1. ZrTiPd (P4/nmm), -0.8% biaxial strain in the (001) plane: r2SCAN meta-GGA volume per atom 17.9 Å3/atom
2. ZnPbF6 (R-3): DFT (PBEsol) volume per atom 14.3 Å3/atom; vs expt.: volume 13.86 Å³/atom (diffraction)
3. BaCu2AlS4 (I-42m): vdW-DF2 volume per atom 23.0 Å3/atom
4. MgTi2CSn (P4/mmm): r2SCAN meta-GGA volume per atom 15.6 Å3/atom
5. BeTe (P42/mnm), at 2 GPa: vdW-DF2 volume per atom 24.3 Å3/atom
6. AlB2-type TiB2 (P6/mmm): MS1 volume per atom 8.5 Å3/atom; vs expt.: volume 8.59 Å³/atom (diffraction)
7. Nb4B2SnTe (P-6m2), -1.2% uniaxial strain along [11-20]: DFT (PBEsol) volume per atom 16.1 Å3/atom
8. MgTaNi2 (P4/mmm): DFT (PBEsol) volume per atom 14.6 Å3/atom
9. TaSi4C5 (P3m1): r2SCAN+SOC volume per atom 11.1 Å3/atom
10. Cd4BiTeSBr (I-4m2): MACE-MPA-0 (machine-learned potential) volume per atom 27.1 Å3/atom
11. ZnMoO4 (zinc molybdate) (C2/c): PET-OMat-S (machine-learned potential) volume per atom 12.1 Å3/atom; vs expt.: ZnMoO4 (P-1): volume 14.27 Å³/atom (diffraction)
12. ordered Na0.5Li0.5CoO2 (R-3m), 1 + 1 superlattice: PET-MAD-S 1.6+D3(BJ) (machine-learned potential) volume per atom 8.5 Å3/atom
13. Al4NPAs2 (P-4m2): DFT (PBEsol) volume per atom 18.3 Å3/atom
14. Zr3N2 (R-3m), at 1.5 GPa: r2SCAN meta-GGA volume per atom 14.4 Å3/atom
15. LiAg3TiS4 (P-43m): PBEsol+U volume per atom 22.4 Å3/atom
16. MoN2 (molybdenum dinitride) (P-6m2), at 8 GPa: DFT (PBEsol) volume per atom 9.1 Å3/atom
17. Fe3Ga (Immm), -1% uniaxial strain along [010]: HSE06 hybrid DFT volume per atom 13.0 Å3/atom; vs expt.: unstrained Fe3Ga (Pm-3m): volume 12.45 Å³/atom (diffraction)
18. chalcopyrite-type CuPN2, -1.2% uniaxial strain along [001]: DFT-LDA volume per atom 9.2 Å3/atom
19. MgRuO4 (Pnc2), +1.6% biaxial strain in the (001) plane: DFT (PBEsol) volume per atom 10.6 Å3/atom
20. In5GaP2Sb4 (Cm): r2SCAN meta-GGA volume per atom 30.7 Å3/atom
21. ScCoAgZn (Imm2): PET-OMat-S (machine-learned potential) volume per atom 15.8 Å3/atom
22. Sr2Ru4Ge2AsP (Amm2): HSEsol+SOC volume per atom 18.1 Å3/atom
23. B2 PdCu (Pm-3m): r2SCAN meta-GGA volume per atom 13.2 Å3/atom; vs expt.: volume 13.34 Å³/atom (diffraction)
24. ordered Cd0.4Hg0.4Zn0.2S (R3m): Stillinger-Weber (force field) volume per atom 23.8 Å3/atom